Calculated properties

crystal & space group & system & experiment & functional & remark & result \\
\hline
MnFe3Al4 & P4/mmm & - & - & HSE06 hybrid DFT & doubtful: it relaxed to a cell whose proportions differ from the given one's by over 8% & calculated band gap 0.00 eV \\
ilmenite-type MgGeO3 & R-3 & - & MgGeO3 (phase not stated): refractive index 1.759 (at 589 nm, greatest principal value) & HSE06+BSE & - & refractive index at 589 nm including excitonic effects 1.899 \\
SrCa$_3$Ti$_4$O$_{12}$ & #38 & - & - & DFT (PBEsol) & - & average volume per atom 11.3 Å³ per atom \\
Nb$_2$GaAl$_3$ & #166 & - & - & r2SCAN meta-GGA & - & heat of formation -0.33 eV atom⁻¹ \\
NaZnP & #187 & - & - & DFT (PBEsol) & without LO-TO splitting & highest-frequency Γ mode without LO–TO splitting 351 1/cm \\
MgAg$_2$MoSe$_4$ & #82 & - & - & HSE06 hybrid DFT & not the ground state & heat of formation -0.48 eV atom⁻¹ \\
Pb$_7$STe$_6$ & #12 & under biaxial strain of +1% in the (001) plane, other dimensions fixed & - & DFT (PBEsol) & - & E$_{strained}$ − E$_{unstrained}$ 2.250 meV/atom; mean biaxial stress (tension positive) 1.122 GPa \\
α-TiAu & - & - & TiAu (Pm-3m): volume 17.23 Å³/atom (diffraction) & SCAN & - & average volume per atom 16.5 Å³ per atom \\
Sc3Ag3VS8 & R-3m & - & - & DFT (PBEsol) & - & net magnetic moment μ 0.07 μB per atom \\
MoSiC$_2$ & #160 & - & - & r2SCAN meta-GGA & - & mean density of states in a window of roughly ±0.4 eV centred on E$_F$ 0.408 states/eV per atom \\
Al$_3$B$_3$N$_5$As & #8 & - & - & r2SCAN+D3(BJ) & - & calculated band gap 0.00 eV \\
Ag$_2$Si$_3$ & #164 & - & - & AM05 & - & heat of formation 0.34 eV atom⁻¹ \\